DFT results

- orthorhombic BaF4Fe (space group #36): r2SCANh cell volume per atom 15.1 Å3/atom [experiment: volume 15.33 Å³/atom (diffraction)]
- alpha-Ti (space group #194): BEEF-vdW second-order elastic constant C33 192 GPa, second-order elastic constant C44 43.8 GPa, second-order elastic constant C66 48.4 GPa [experiment: C33 180.7 GPa (single crystal, 300 K), C44 46.5 GPa (α (hcp), single crystal, 298 K), C66 35 GPa (hcp)]
- orthorhombic Ag2BaS4Sn (space group #23): AM05 cell parameter a 6.755 angstrom, unit cell dimension b 7.193 angstrom, c lattice constant 8.185 angstrom [experiment: a = 6.854, b = 7.127, c = 8.117 Å (diffraction, on the paper's own axes)]
- calcite-type BFeO3: PBE0 cell volume per atom 8.9 Å3/atom [experiment: volume 8.95 Å³/atom (diffraction)]
- hexagonal La2O2S: r²SCAN cell volume per atom 20.0 Å3/atom [experiment: volume 19.70 Å³/atom (diffraction)]
- monoclinic NaO6Si2V (space group #15): r2SCAN+rVV10 V spin moment 1.49 μB
- monoclinic Ga2S3 (space group #9): rVV10 cell parameter a 11.249 angstrom, unit cell dimension b 6.478 angstrom, c lattice constant 7.137 angstrom, β 121.06 ° [experiment: a = 11.117 Å (monoclinic ordered metal-deficient zinc blende, Cc setting, powder XRD, on the paper's own axes)]
- orthorhombic Al2NiY (space group #63): HSEsol cell parameter a 3.982 angstrom, unit cell dimension b 10.231 angstrom, c lattice constant 6.793 angstrom
- HgIn2Te4 (space group I-42m): LDA cell parameter a 6.107 angstrom, c lattice constant 12.384 angstrom [experiment: a = 6.186, c = 12.37 Å (defect stannite)]
- A15-type GeV3: PBE E_f -0.33 eV per atom [experiment: formation enthalpy -141.2 kJ/mol (cubic, 298 K)]
- hexagonal InGaO3 (space group P63/mmc): r2SCANh E_f -1.99 eV per atom
- α-MoO3: PBE0 (remark: it relaxed far from the starting structure) calculated minimum direct band gap 5.24 eV [experiment: MoO3 (orthorhombic alpha-MoO3, Pnma): smallest direct gap 3.2 eV (nanostructure, diffuse reflectance spectroscopy)]
- CrB-type BNi: vdW-DF-cx cell volume per atom 8.0 Å3/atom [experiment: volume 8.02 Å³/atom (diffraction)]
- tetragonal BiBrO (space group #129): r2SCAN+D3 cell volume per atom 21.0 Å3/atom [experiment: volume 20.64 Å³/atom (diffraction)]
- AuCu3-type In3Yb: AM05 longitudinal sound velocity 3.28 km s⁻¹, S-wave velocity VS 1.95 km s⁻¹, θ_Debye 223 K
- tetragonal KO2: BLYP cell parameter a 4.014 angstrom, c lattice constant 6.832 angstrom [experiment: a = 5.72 Å (C11a type, tetragonal, face-centred tetragonal cell setting)]